Calculated properties

We ran mBEEF on the (100) surface plane of tetragonal ScGeO (P4/nmm) (film thickness 3.7 Å) and found that its computed band gap is 0.00 eV.
When substitutional F on the B site in trigonal La3Rh9B2Sb (P-3m1) (1 out of 4) is calculated with r2SCAN, the density of states within about 0.4 eV of the Fermi level is 0.682 states/eV per atom.
We ran PBEsol on hexagonal Hf4InGeN2 (P-6m2) and found that its density of states within about 0.4 eV of the Fermi level is 0.378 states/eV per atom.
When substitutional Te on the S site (next to 3 Co and 1 S) in rhombohedral Co3CuS8 (R-3) (1 out of 16) is calculated with HSE06, the substitution energy is 0.66 eV.
When the (010) surface of Sc5ZrN6 (C2/m) (4.8 Å film) is calculated with HSE06, the computed band gap is 0.00 eV.
When orthorhombic Ti3Pt2NiGe3 (Imm2) is calculated with HSE06, the computed widest gap near the Fermi level is 1.074 eV and the computed gap between filled and empty levels is 1.074 eV.
We ran SOGGA on Hf substituting for Sc in 2H-ScCuO2 (P63/mmc) (1 in 8) and found that its substitution energy is 1.50 eV.
When the (100) surface of Co2PtNi (I4/mmm) (3.6 Å film) is calculated with r2SCAN (remark: doubtful), the density of states within about 0.2 eV of the Fermi level is 0.882 states/eV per atom.
When the neutral H interstitial in tetragonal MgCrPd6 (P4/mmm) (32-site supercell) is calculated with r2SCAN, the largest shift of a host atom is 0.038 Å.
When substitutional Y on the Sr site in cubic SrPdAg4 (F-43m) (1 out of 4) is calculated with optB88-vdW (remark: doubtful: the average over energy may be far from the value at the Fermi level itself, and can even change the other way), the density of states within about 0.4 eV of the Fermi level is 0.333 states/eV per atom.
We ran rVV10 on a freestanding sheet of trigonal NiTeS (P3m1) (thickness of 2 layers) (remark: doubtful) and found that its work function is 4.56 eV.
When Nb4Mn4Ru4AlGa3 (P-43m) is calculated with r2SCAN, the computed band gap is 0.00 eV.
When the (110) surface plane of orthorhombic K2Pd3Te4 (Fmmm) (film thickness 11.4 Å) is calculated with r2SCAN, the mean distance to the nearest neighbour is 2.799 Å, the distance between the film's outermost nuclei is 9.559 Å and the shortest distance between two atoms is 2.509 Å.
When TiO2 (P42/mnm) is measured, the exciton binding is 0.004 eV (by wavelength-modulated optical absorption, on a single crystal). When TiO2 (anatase, I41/amd) is measured, the refractive index is 2.52. When monoclinic titania (C2/c) is calculated with HSE06+BSE, the binding energy of the lowest direct exciton is 1.007 eV, the energy of the lowest bright exciton is 4.094 eV and the refractive index at 589 nm with excitons is 2.024.
We ran SCAN on rhombohedral Ca2AlGa3B4O14 (R3) (remark: doubtful: it includes the strain energy of another functional's geometry) and found that its energy of mixing from CaAl2B2O7 and CaGa2B2O7 in the R-3c structure is -0.133 meV/atom.
We ran PBEsol on the (001) surface plane of monoclinic Au5Zn2Al2 (C2/m) (film thickness 10.4 Å) and found that its surface energy is 0.78 J/m².